- In₄Al₂N₃Sb₃ [Cm, monoclinic]: SCAN (remark: doubtful) DOS within ~0.4 eV of EF 0.226 states/eV per atom
- Y2GaScP4 [P3m1], at 3 GPa: GGA-PBE mean atomic volume 24.7 Å³/atom
- SnSi₃O₈ [C2/m, monoclinic], Cm atomic arrangement: GGA-PBEsol relative energy E_rel (reference: P2/m ordering) -8.748 meV atom⁻¹
- Ag₂CuBi [Fm-3m, cubic], under an applied pressure of 8 GPa: GGA-PBEsol unit cell dimension a 6.539 angstrom, volumetric mass density 11.60 g/cm3, average distance from each atom to its closest neighbor 2.831 angstrom, avg. NN distance at the Ag site (8 neighbors) 2.831 angstrom
- Y3Sc2InN6 [P3m1]: HSE calculated minimum direct band gap 2.147 eV
- CaAl₂HfO₆ [R32, rhombohedral]: r²SCAN hole conductivity effective mass (directional harmonic mean) 0.961 m_0
- TiO2-II [Pbcn]: rigid-ion Morse (force field) mean atomic volume 10.4 Å³/atom [experimental value: TiO2 (P42/mnm): volume 10.41 Å³/atom (diffraction)]
- CsW₂N₆ [Fd-3m, cubic], under an applied pressure of 7.5 GPa: GGA-PBE unit cell dimension a 10.45 angstrom, volumetric mass density 6.802 g/cm3, average distance from each atom to its closest neighbor 2.103 angstrom
- ZrRuC [P-62m, hexagonal], ε_biax = -1.2% in the (11-20) plane: PET-OMat-S (machine-learned potential) mean atomic volume 12.6 Å³/atom
- Ti₂Al₃C₄ [P6₃/mmc, hexagonal]: revPBE DOS within ~0.4 eV of EF 0.163 states/eV per atom
- wurtzite SiGe [P6₃mc, hexagonal], ε_biax = +1% in the (0001) plane: HSE calculated minimum direct band gap 0.941 eV
- In₃ScN₄ [P-43m, cubic]: GGA-PBE calculated band gap Eg 1.03 eV
- ZrTiN₂ [R-3m, rhombohedral]: GGA-PBEsol mean atomic volume 10.6 Å³/atom
- Al₂PN [R3m, rhombohedral]: GGA-PBE (remark: without LO-TO splitting) highest phonon wavenumber at q = 0 (without LO–TO splitting) 630 cm^-1
- VWO5 [Amm2]: SevenNet-0 (machine-learned potential) mean atomic volume 13.3 Å³/atom
- Na3LiCr2O6 [C2/m]: r²SCAN total magnetic moment per atom 0.33 μ_B/atom
- CsCl-type iron monoaluminide, ε_biax = +0.8% in the (001) plane: PET-OMat-S (machine-learned potential) min. optical phonon freq. at Γ (imag. as negative) 335.9 cm^-1
- copper indium telluride [R-3m, rhombohedral]: PBE+D3 DOS within ~0.2 eV of EF 0.594 states/eV per atom, Fermi velocity averaged over the Fermi surface 6.647 10⁵ m/s
- Mo2SSe3 [P3m1], -0.75% biaxial strain in the (0001) plane: PBE+D3(BJ) min. optical phonon freq. at Γ (imag. as negative) 31.93 cm^-1
- GeOSe [P4/nmm], on the lattice of ZrOSe: GGA-PBE DOS within ~0.2 eV of EF 0.482 states/eV per atom, elastic stiffness c11 89.64 GPa, elastic stiffness c12 89.87 GPa, elastic stiffness c13 124.7 GPa, elastic stiffness c33 88.94 GPa, elastic stiffness c44 -45.45 GPa
- hexagonal gallium nitride: GGA-PBEsol calculated band gap Eg 1.89 eV [experimental value: band gap 3.3 eV (0 K, direct)]
- HfB2 [P6/mmm], on the lattice of TaB2: r²SCAN DOS within ~0.2 eV of EF 0.094 states/eV per atom
- CsPbBr₂I [Imma, orthorhombic], C2/m atomic arrangement: PBE+D3(BJ) electron effective mass 0.23 m_0
- sulfur [P3₂21, trigonal]: GGA-PBEsol (remark: doubtful) unit cell dimension a 4.356 angstrom
- MgZnO2 [P3m1], +2% biaxial strain in the (0001) plane: rigid-ion Morse (force field) mean atomic volume 11.9 Å³/atom
- MnS [Cmc21], -0.75% uniaxial strain along [100]: PET-OMat-S+D3(BJ) (machine-learned potential) mean atomic volume 21.5 Å³/atom [experimental value: unstrained MnS (F-43m): volume 21.95 Å³/atom (diffraction)]
- Co₃Pt₃Al₂ [Fmmm, orthorhombic], FM ordering: WC calculated band gap Eg 0.00 eV
- calcite-type magnesium carbonate, ε_biax = +1% in the (0001) plane: PET-MAD-S 1.6 (machine-learned potential) strain-induced change in total energy 1.641 meV atom⁻¹, mean in-plane stress (negative in compression) 2.796 GPa
- GeSc₂TiO₆ [R3, rhombohedral], ε_biax = +2% in the (0001) plane: PET-OMAD-S+D3(BJ) (machine-learned potential) mean atomic volume 11.6 Å³/atom
- Ni₄Zr₂Si₄Ge [Ibam, orthorhombic]: GGA-PBE total magnetic moment per atom 0.00 μ_B/atom
- W₄SSe₆Te [Cm, monoclinic]: rev-vdW-DF2 (remark: doubtful) electron effective mass 0.49 m_0
- yttrium oxyselenide [P-3m1, trigonal], +2% uniaxial deformation along [0001]: GW (G0W0@PBE) calculated band gap Eg 3.46 eV